Benchmark for LuAG (Lu3Al5O12)

### Density
| source | value | notes |
|---|---|---|
| PBE0 | 6.71 g/cm³ | calculated |
| r2SCAN0 | 6.81 g/cm³ | calculated |
| HSE | 6.7 g/cm³ | calculated |
| r²SCAN | 6.72 g/cm³ | calculated |
| expt. | 6.7 g/cm³ | garnet |

### Thermal expansion at 300 K
| source | value | notes |
|---|---|---|
| r²SCAN | 6.7 10⁻⁶/K | calculated |
| expt. | 9.3 10⁻⁶/K | garnet, single crystal |
| expt. | 6.13 10⁻⁶/K | 300 K |
| expt. | 6 10⁻⁶/K | 295 K |

### C12
| source | value | notes |
|---|---|---|
| r²SCAN | 120 GPa | calculated |
| expt. | 112 GPa | - |